According to PBE, rock-salt indium nitride has a Hill-averaged shear modulus GH of 95.98 GPa, a VRH-averaged elastic modulus E of 240.3 GPa, an elastic stiffness coefficient c11 of 253.9 GPa, an elastic stiffness coefficient c12 of 115.3 GPa, an elastic stiffness coefficient c44 of 119.4 GPa and a Poisson's ratio (Hill) of 0.252.
According to MACE-MPA-0 (machine-learned potential), SnTe2Zn (R-3m, rhombohedral) has a Hill-averaged shear modulus GH of 15.98 GPa, a VRH-averaged elastic modulus E of 42.91 GPa, an elastic stiffness coefficient c11 of 61.82 GPa, an elastic stiffness coefficient c12 of 37.32 GPa, an elastic stiffness coefficient c13 of 34.81 GPa and an elastic stiffness coefficient c33 of 73.60 GPa.
According to MACE-MPA-0 (machine-learned potential), VTiN2 (P-3m1) has a Hill-averaged shear modulus GH of 140.4 GPa, a VRH-averaged elastic modulus E of 364.3 GPa, an elastic stiffness coefficient c11 of 487.7 GPa, an elastic stiffness coefficient c12 of 182.5 GPa, an elastic stiffness coefficient c13 of 216.8 GPa and an elastic stiffness coefficient c33 of 487.8 GPa.
Experimentally, GaAs (F-43m) has a shear modulus of 48.7 GPa, a Young's modulus of 117 GPa, a C11 of 118.8 GPa (zinc blende), a C12 of 54 GPa (cubic, single crystal, 298 K, adiabatic) and a C44 of 59.4 GPa (zincblende, single crystal, pure). According to Tersoff (force field), zinc-blende gallium arsenide has a Hill-averaged shear modulus GH of 38.61 GPa, a VRH-averaged elastic modulus E of 98.58 GPa, an elastic stiffness coefficient c11 of 123.9 GPa, an elastic stiffness coefficient c12 of 48.31 GPa and an elastic stiffness coefficient c44 of 39.18 GPa.
According to PBE, cesium dihydrogen arsenate (P2_1, monoclinic) has a Hill-averaged shear modulus GH of 7.24 GPa, a VRH-averaged elastic modulus E of 19.05 GPa, a Poisson's ratio (Hill) of 0.315, a polycrystalline longitudinal elastic wave velocity vl of 2.838 km/s and an isotropic aggregate VS of 1.474 km/s.
At the SevenNet-0 (machine-learned potential) level, CdZnIn4O8 (F-43m) shows a Hill-averaged shear modulus GH of 42.44 GPa, a VRH-averaged elastic modulus E of 114.9 GPa, an elastic stiffness coefficient c11 of 171.1 GPa, an elastic stiffness coefficient c12 of 110.2 GPa and an elastic stiffness coefficient c44 of 53.01 GPa.
Experimentally, AlP (zincblende, F-43m) has a Knoop hardness of 500 kgf/mm². At the r2SCAN level, wurtzite AlP (P63mc) shows a Hill-averaged shear modulus GH of 50.61 GPa, a VRH-averaged elastic modulus E of 128.1 GPa, a total energy per atom referenced to the zinc-blende (B3) structure of 5.15 meV atom⁻¹, a Poisson's ratio (Hill) of 0.265 and a hardness (Vickers, empirical estimate) of 7.643 GPa.
In the lab, KMgF3 (Pm-3m) shows a shear modulus of 47 GPa (cubic perovskite), a C11 of 138 GPa, a C12 of 43.6 GPa, a C44 of 49.83 GPa and a Poisson's ratio of 0.233 (perovskite, single crystal, 293 K, Hill average of single-crystal constants, ultrasonic pulse). According to PET-OMat-S (machine-learned potential), parascandolaite (potassium magnesium fluoride) has a Hill-averaged shear modulus GH of 42.79 GPa, a VRH-averaged elastic modulus E of 105.8 GPa, an elastic stiffness coefficient c11 of 122.3 GPa, an elastic stiffness coefficient c12 of 39.29 GPa, an elastic stiffness coefficient c44 of 43.67 GPa and a Poisson's ratio (Hill) of 0.237.
At the PET-OMat-S (machine-learned potential) level, C3HfNb4 (P6_3/mmc, hexagonal) shows a Hill-averaged shear modulus GH of 70.20 GPa, a VRH-averaged elastic modulus E of 188.3 GPa, an elastic stiffness coefficient c11 of 333.9 GPa, an elastic stiffness coefficient c12 of 161.1 GPa, an elastic stiffness coefficient c13 of 115.2 GPa and an elastic stiffness coefficient c33 of 330.9 GPa.
According to GFN1-xTB (tight binding), Al5AsP4 (I-4, tetragonal) has a Hill-averaged shear modulus GH of 36.59 GPa, a VRH-averaged elastic modulus E of 93.40 GPa, an elastic stiffness coefficient c11 of 110.0 GPa, an elastic stiffness coefficient c12 of 45.07 GPa, an elastic stiffness coefficient c13 of 53.59 GPa and an elastic stiffness coefficient c33 of 101.8 GPa.
At the MACE-MPA-0 (machine-learned potential) level, ZrVMn (Imma) shows a Hill-averaged shear modulus GH of 47.47 GPa, a VRH-averaged elastic modulus E of 130.4 GPa, a Poisson's ratio (Hill) of 0.374, a polycrystalline longitudinal elastic wave velocity vl of 5.765 km/s, an isotropic aggregate VS of 2.589 km/s and a ΘD (elastic) of 349.4 K.
According to PET-OMat-S (machine-learned potential), Ag3Ni3Sn2 (Pm, monoclinic) has a Hill-averaged shear modulus GH of 28.48 GPa, a VRH-averaged elastic modulus E of 77.94 GPa, a Poisson's ratio (Hill) of 0.369, a polycrystalline longitudinal elastic wave velocity vl of 3.808 km/s, an isotropic aggregate VS of 1.737 km/s and a ΘD (elastic) of 230.3 K.
At the MACE-MPA-0 (machine-learned potential) level, C3Hf4N3Zr2 (Cm, monoclinic) shows a Hill-averaged shear modulus GH of 178.1 GPa, a VRH-averaged elastic modulus E of 437.7 GPa, a Poisson's ratio (Hill) of 0.229, a polycrystalline longitudinal elastic wave velocity vl of 6.776 km/s, an isotropic aggregate VS of 4.017 km/s and a ΘD (elastic) of 575.1 K.
At the PET-OMat-S (machine-learned potential) level, MnSSeZn (R3m, rhombohedral) shows a Hill-averaged shear modulus GH of 25.15 GPa, a VRH-averaged elastic modulus E of 67.25 GPa, an elastic stiffness coefficient c11 of 104.3 GPa, an elastic stiffness coefficient c12 of 46.47 GPa, an elastic stiffness coefficient c13 of 47.60 GPa and an elastic stiffness coefficient c33 of 130.8 GPa.
At the r2SCAN+D3(BJ) level, Cu2InO4Sc (P-3m1, trigonal) shows a Hill-averaged shear modulus GH of 43.77 GPa, a VRH-averaged elastic modulus E of 119.6 GPa, an elastic stiffness coefficient c11 of 209.8 GPa, an elastic stiffness coefficient c12 of 78.84 GPa and an elastic stiffness coefficient c13 of 111.3 GPa.
At the SevenNet-l3i5 (machine-learned potential) level, H2Sn (I4/mmm, tetragonal) (remark: doubtful) shows a Hill-averaged shear modulus GH of 8.31 GPa, a VRH-averaged elastic modulus E of 23.77 GPa, a Poisson's ratio (Hill) of 0.431, a polycrystalline longitudinal elastic wave velocity vl of 3.658 km/s, an isotropic aggregate VS of 1.277 km/s and a ΘD (elastic) of 183.3 K.
According to PET-OMat-S (machine-learned potential), N6Sc5Zr (C2/m, monoclinic) has a Hill-averaged shear modulus GH of 158.8 GPa, a VRH-averaged elastic modulus E of 378.4 GPa, a Poisson's ratio (Hill) of 0.191, a polycrystalline longitudinal elastic wave velocity vl of 9.341 km/s, an isotropic aggregate VS of 5.772 km/s and a ΘD (elastic) of 837.0 K.
At the MACE-MPA-0 (machine-learned potential) level, SrHfRu2Si2 (P4mm) shows a Hill-averaged shear modulus GH of 40.64 GPa, a VRH-averaged elastic modulus E of 105.7 GPa, an elastic stiffness coefficient c11 of 169.9 GPa, an elastic stiffness coefficient c12 of 71.32 GPa, an elastic stiffness coefficient c13 of 61.87 GPa and an elastic stiffness coefficient c33 of 99.02 GPa.
According to MACE-MPA-0 (machine-learned potential), PbCaZr2O6 (Cmmm) has a Hill-averaged shear modulus GH of 75.66 GPa, a VRH-averaged elastic modulus E of 194.4 GPa, a Poisson's ratio (Hill) of 0.284, a polycrystalline longitudinal elastic wave velocity vl of 6.386 km/s, an isotropic aggregate VS of 3.505 km/s and a ΘD (elastic) of 480.7 K.
In experiments on BaTiO3 (Pm-3m), the Young's modulus is 120 GPa (cubic, ceramic, above Tc), the C11 is 214 GPa (cubic), the C12 is 140 GPa (cubic) and the C44 is 108 GPa (cubic, single crystal, paraelectric phase). In experiments on BaTiO3 (tetragonal, P4mm), the shear modulus is 67 GPa (polycrystal, 293 K). At the PBE level, cubic barium titanate shows a Hill-averaged shear modulus GH of 106.9 GPa, a VRH-averaged elastic modulus E of 263.2 GPa, an elastic stiffness coefficient c11 of 283.2 GPa, an elastic stiffness coefficient c12 of 103.1 GPa and an elastic stiffness coefficient c44 of 119.9 GPa.
At the Stillinger-Weber (force field) level, Cd2SSe (P-4m2, tetragonal) shows a Hill-averaged shear modulus GH of 35.94 GPa, a VRH-averaged elastic modulus E of 89.14 GPa, an elastic stiffness coefficient c11 of 107.6 GPa, an elastic stiffness coefficient c12 of 26.49 GPa, an elastic stiffness coefficient c13 of 37.37 GPa and an elastic stiffness coefficient c33 of 96.96 GPa.
According to GFN1-xTB (tight binding), GaAl2P3 (P3m1) has a Hill-averaged shear modulus GH of 36.90 GPa, a VRH-averaged elastic modulus E of 93.46 GPa, an elastic stiffness coefficient c11 of 123.1 GPa, an elastic stiffness coefficient c12 of 42.74 GPa, an elastic stiffness coefficient c13 of 34.79 GPa and an elastic stiffness coefficient c33 of 129.6 GPa.
When Fe (Fm-3m) is measured, the Young's modulus is 120 GPa (austenite (fcc), 1185 K, dynamic technique), the C11 is 154 GPa (fcc, 1428 K), the C12 is 122 GPa (γ (fcc), single crystal, 1428 K, adiabatic, approximate) and the C44 is 77 GPa (fcc, 1428 K). When Fe (Im-3m) is measured, the shear modulus is 80.26 GPa (298 K, 99.9% Fe). According to PET-OMat-S (machine-learned potential), fcc iron (Fm-3m, cubic) (remark: not the ground state) has a Hill-averaged shear modulus GH of 99.43 GPa, a VRH-averaged elastic modulus E of 227.3 GPa, an elastic stiffness coefficient c11 of 165.7 GPa, an elastic stiffness coefficient c12 of 76.34 GPa and an elastic stiffness coefficient c44 of 168.5 GPa.
According to PET-OMat-S (machine-learned potential), MoN2W (P3m1, trigonal) (ordered P3m1 structure with 6% unlike-atom pairs) has a Hill-averaged shear modulus GH of 202.3 GPa, a VRH-averaged elastic modulus E of 511.7 GPa, an elastic stiffness coefficient c11 of 610.1 GPa, an elastic stiffness coefficient c12 of 251.9 GPa, an elastic stiffness coefficient c13 of 205.2 GPa and an elastic stiffness coefficient c33 of 722.7 GPa.
According to r2SCAN, titanium orthosilicate (F-43m, cubic) (with the lattice vectors of SnSiO4) has a Hill-averaged shear modulus GH of 33.48 GPa, a VRH-averaged elastic modulus E of 88.86 GPa, an elastic stiffness coefficient c11 of 117.3 GPa, an elastic stiffness coefficient c12 of 69.69 GPa and an elastic stiffness coefficient c44 of 42.09 GPa.
At the r2SCAN level, Ca2In2O5 (Pmm2, orthorhombic) shows a Hill-averaged shear modulus GH of 33.91 GPa, a VRH-averaged elastic modulus E of 91.04 GPa, a relative total energy (Ima2 phase taken as zero) of 72.81 meV atom⁻¹, a Poisson's ratio (Hill) of 0.342 and a polycrystalline longitudinal elastic wave velocity vl of 5.527 km/s.
At the MACE-MPA-0 (machine-learned potential) level, IrRu3Si4 (Pm, monoclinic) shows a Hill-averaged shear modulus GH of 119.2 GPa and a VRH-averaged elastic modulus E of 301.5 GPa.
At the MACE-MPA-0 (machine-learned potential) level, LiMgPt4 (P-6, hexagonal) shows a Hill-averaged shear modulus GH of 50.71 GPa, a VRH-averaged elastic modulus E of 137.1 GPa, an elastic stiffness coefficient c11 of 262.3 GPa, an elastic stiffness coefficient c12 of 133.5 GPa, an elastic stiffness coefficient c13 of 94.60 GPa and an elastic stiffness coefficient c33 of 229.2 GPa.
At the MACE-MPA-0 (machine-learned potential) level, GaInPSb (Pmm2, orthorhombic) shows a Hill-averaged shear modulus GH of 23.79 GPa, a VRH-averaged elastic modulus E of 62.05 GPa, a Poisson's ratio (Hill) of 0.304, a hardness (Vickers, empirical estimate) of 3.592 GPa, a polycrystalline longitudinal elastic wave velocity vl of 4.111 km/s and an isotropic aggregate VS of 2.181 km/s.
At the SevenNet-0+D3(BJ) (machine-learned potential) level, Cd3GeIn2O8 (Cm, monoclinic) shows a Hill-averaged shear modulus GH of 24.03 GPa, a VRH-averaged elastic modulus E of 67.35 GPa, a Poisson's ratio (Hill) of 0.401, a polycrystalline longitudinal elastic wave velocity vl of 4.714 km/s, an isotropic aggregate VS of 1.913 km/s and a ΘD (elastic) of 268.4 K.
According to PET-MAD-S 1.6 (machine-learned potential), Hg3SnSe2Te2 (Pmmm) has a Hill-averaged shear modulus GH of 17.37 GPa, a VRH-averaged elastic modulus E of 47.01 GPa, a Poisson's ratio (Hill) of 0.353, a polycrystalline longitudinal elastic wave velocity vl of 2.962 km/s, an isotropic aggregate VS of 1.410 km/s and a ΘD (elastic) of 157.5 K.
According to PET-OMat-S (machine-learned potential), Bi2CaPb (P4/mmm, tetragonal) has a Hill-averaged shear modulus GH of 9.59 GPa, a VRH-averaged elastic modulus E of 26.55 GPa, an elastic stiffness coefficient c11 of 45.40 GPa, an elastic stiffness coefficient c12 of 34.66 GPa, an elastic stiffness coefficient c13 of 33.99 GPa and an elastic stiffness coefficient c33 of 48.56 GPa.